## C24H18Cl2N2PdS2 (P-1, #2)
r2SCAN+rVV10 results
volume: 10.9 Å³/atom

## Sc2Zr3N4 (P-3m1, #164)
r²SCAN results
volume: 13.1 Å³/atom

## ScHfZrAl (Pmmm, #47)
r²SCAN results
volume: 20.7 Å³/atom

## Sr4SBr6 (P42/nmc, #137)
r2SCAN+rVV10 results
volume: 33.7 Å³/atom

## Pt3Ga5Ge (C2/c, #15)
r²SCAN results
volume: 17.5 Å³/atom

## CsAtBr4 (C2/c, #15)
r2SCAN+rVV10 results
volume: 38.2 Å³/atom

## CsNi(SCN)3 (P21/c, #14)
r²SCAN results
volume: 21.2 Å³/atom
expt.: volume 20.51 Å³/atom (15 K, diffraction)

## Fe6GeB2 (Immm, #71)
r²SCAN results
volume: 10.4 Å³/atom